Compound  Space group  Case  observed  Theory  Calculated VBM–CBM gap [eV]
Pb5SnS4Se2  P-3m1, trigonal  +2.4% biaxial strain in the (11-20) plane, other dimensions held  -  HSE06  0.71
BaPdS2O6  C2/c  -  -  LDA  1.05
NaCd2InSe4  I-42m  -  -  r2SCAN+D4  1.46
Zn4SSe2Te  P4/mmm  -  -  HISS  0.00
Te2Se  P63mc, hexagonal  +3% uniaxial strain along [1-100], other dimensions held  -  GW (G₀W₀@r2SCAN)  0.55
La3As2Se  C2/m, monoclinic  -  -  PBEsol  0.00
ScAl3N4  R3m, rhombohedral  -  -  PBE0-1/3  5.55
InTe  R-3m, rhombohedral  -1.6% biaxial strain in the (0001) plane  unstrained InTe (I4/mcm): band gap = 0.22 eV (polycrystal, optical absorption)  HSE06+D3(BJ)  1.09